| compound | symmetry | case | functional | remark | result | observed |
|---|---|---|---|---|---|---|
| MoSeTe | Cm | neutral Te vacancy (site 4 of 4), 24-atom cell, from the pure elements | MACE-MPA-0 (machine-learned potential) | doubtful: it includes the strain energy of another functional's geometry | defect formation energy 2.08 eV | - |
| cubic In3Sb | #221 | neutral Sb-on-In antisite, 32-atom simulation cell | DFT-LDA | - | density of states within about 0.4 eV of the Fermi level 0.477 states/eV per atom | - |
| tetragonal Pt2Fe12SiGe | #139 | - | r2SCAN meta-GGA | doubtful: it includes the strain energy of another functional's geometry | energy of mixing from Fe6PtGe and Fe6PtSi in the P4/mmm structure 0.725 meV/atom | - |
| chalcopyrite GaAgTe2 | - | - | PET-OMAD-S (machine-learned potential) | - | bulk modulus 46 GPa | bulk modulus 41.2 GPa (by x-ray diffraction under pressure, on a powder) |
| SrCuO2 | Cmcm | (001) surface, 8.0 Å film | GGA-PBE | - | mean distance to the nearest neighbour 2.042 Å; distance between the film's outermost nuclei 6.094 Å; shortest distance between two atoms 1.878 Å | - |
| (110)-oriented zinc-blende GaN surface | #216 | 11.1 Å thick layer | GGA-PBEsol | - | surface energy 1.95 J/m2 | - |
| (11-20)-oriented rhombohedral Ga2PAs surface | #160 | 9.7 Å thick layer | DFT-LDA | - | surface energy 0.88 J/m2 | - |
| (110)-oriented B1 AlN surface | - | 17.2 Å thick layer | PBE+D4 | doubtful: it includes the strain energy of another functional's geometry | surface energy 3.75 J/m2 | - |
| CdZn3O4 | P3m1 | neutral O vacancy (site 3 of 4), 32-atom cell, from the pure elements | MACE-MPA-0 (machine-learned potential) | - | defect formation energy 2.41 eV | - |
| PbSiGe2 | P3m1 | - | r2SCAN+SOC | - | density of states within about 0.4 eV of the Fermi level 0.117 states/eV per atom | - |
| zinc-blende GaP | F-43m | (110) surface, 11.5 Å film | HSE06@PBE | - | electron affinity 4.00 eV | electron affinity 3.74 eV ((110) face, photoemission ionisation energy less the band gap) |
| rhombohedral SnNiBr6 | #146 | nanosheet, 1-layer | rev-vdW-DF2 | - | largest spin moment on one atom 1.339 μB | - |
| monoclinic ZnMg5O6 | #12 | N-for-O substitution (next to 5 Mg and 1 Zn), dopant: N, 16.7% | LAK | - | net spin moment of the cell 1 μB; largest spin moment on one atom 0.560 μB | - |
| monoclinic GeSi5N8 | #6 | neutral Si-site vacancy (site 4 of 5), 28-atom simulation cell | WC | - | net spin moment of the cell 3.998 μB; largest spin moment on one atom 0.854 μB | - |
| rhombohedral NbSSe | #160 | nanosheet, number of layers: 4 | GGA-PBE | doubtful | work function 5.64 eV | - |
| GaAlAs2 | C2 | (100) surface, 8.1 Å film | GGA-PBE | - | surface energy 0.63 J/m2 | - |
| (11-20)-oriented trigonal Pb3S2Se surface | #164 | 6.3 Å thick layer | BLYP | - | work function 3.97 eV | - |
| ε-Ag3Sn | Pmmn | (100) surface, 7.2 Å film | WC | doubtful: it includes the strain energy of another functional's geometry | surface energy 0.77 J/m2 | - |
| Si3CGe2 | I-4m2 | - | GGA-PBE | doubtful | density of states within about 0.2 eV of the Fermi level 0.076 states/eV per atom | - |
| tetragonal Cs2FCl | #127 | - | HSE06@PBE | - | computed band gap 6.27 eV | - |
| monoclinic Bi3SbS2Te4 | #8 | nanosheet, 1-layer | PBEsol+D3(BJ) | doubtful | electron affinity 4.23 eV | - |
| chalcopyrite ZnGeAs2 | - | neutral Ge self-interstitial, 32-atom simulation cell | GGA-PBE | - | computed widest gap near the Fermi level 0.218 eV; computed gap between filled and empty levels 0.218 eV | undoped ZnGeAs2 (chalcopyrite, I-42d): band gap 1.15 eV (at Γ) |
| Mn3Ir | P63/mmc | - | GGA-PBE | - | density of states within about 0.4 eV of the Fermi level 1.075 states/eV per atom | - |
| VGe2Sb | R3m | (11-20) surface, 5.5 Å film | GGA-PBE | - | density of states within about 0.2 eV of the Fermi level 0.498 states/eV per atom | - |
| tetragonal MgCaSr2F8 | #139 | - | PET-MAD-S 1.6 (machine-learned potential) | - | volume 13.9 Å³/atom | - |
| cubic Ir3Cu | #221 | - | PET-OMat-S (machine-learned potential) | - | energy of formation 0.23 eV/atom | - |
| chalcopyrite GaAgS2 | #122 | - | HSE06@PBE | - | computed band gap 2.16 eV | band gap 2.73 eV |
| (10-10)-oriented trigonal Sn2CuAu surface | #164 | 3.7 Å thick layer | GGA-PBEsol | doubtful | density of states within about 0.2 eV of the Fermi level 0.544 states/eV per atom | - |
| In3Te2S | - | sheet | HSE06@PBE | doubtful | electron affinity 4.11 eV | - |
| cubic TiZrBa2O6 | #225 | - | GGA-PBE | - | energy of formation -3.18 eV/atom | - |
| C | - | substitutional B impurity in a sheet, 1/32 substitution | PET-OMat-S (machine-learned potential) | - | substitution energy 0.82 eV | - |
| (11-20)-oriented hcp Ag surface | #194 | 8.8 Å thick layer | GGA-PBE | doubtful | density of states within about 0.2 eV of the Fermi level 0.203 states/eV per atom | - |